Compound, Space group, Functional, Remark, Volume per atom [Å^3/atom], experiment
ordered Ir2Te0.75S2.25, P1, PET-OMAD-S+D3(BJ) (machine-learned potential), -, 17, -
UPt, Cmcm, DFT (PBEsol), doubtful: this method may have relaxed the cell to another structure than the given one, 20, volume = 21.93 Å³/atom (diffraction)
BaAg2Al2, I4/mmm, MACE-MPA-0 (machine-learned potential), -, 24, -
scandium orthovanadate, P2/c, DFT (r2SCAN), -, 10, "ScVO4 (I41/amd): volume = 11.79 Å³/atom (296 K, diffraction)"
Fe2TlS2, I4/mmm, DFT (r2SCAN), -, 17, -
tricopper germanide, I4/mmm, DFT (PBEsol), -, 12, -
V6CuAg3, Amm2, DFT (PBEsol), doubtful: it relaxed to a cell whose proportions differ from the given one's by over 8%, 14, -
CsCuF3, I4/mcm, DFT (PBEsol), -, 16, -
strontium fluorotitanate, Fm-3m, hybrid DFT (HSE06), -, 20, -
ordered HgSe0.5S0.5, P2_1/m, rev-vdW-DF2, -, 26, -
Pd4Cd2Ag3, Immm, DFT (r2SCAN), -, 17, -
Ga4Al2In2Te3SeS4, Cm, rev-vdW-DF2, -, 27, -
BaMgAuZn, R3m, DFT (PBEsol), -, 26, -
barium hafnium sulfide, Cmcm, DFT (PBEsol), -, 25, -
TlHgInCl6, P312, SevenNet-l3i5 (machine-learned potential), -, 32, -
Ru2Co4NiPtAl8, I4/mmm, PET-OMat-S (machine-learned potential), -, 13, -
Zr3Pt3AlGa2, Amm2, DFT (r2SCAN), -, 18, -
Nb4NiCu3, Pmm2, DFT (PBEsol), -, 15, -
Au2Cu, I4/mmm, DFT (PBEsol), -, 15, -
AgAl3, Pmmn, DFT (PBEsol), -, 16, -
Ag3Cd2HgP3S12, C2, DFT (r2SCAN), -, 24, -
PtPdV6Ge4, Pm, DFT (r2SCAN), -, 14, -
Tl3SbAs2Te6, C2/m, DFT (r2SCAN), -, 32, -
ordered AgGaS0.5Se1.5, C2, DFT (r2SCAN), -, 24, -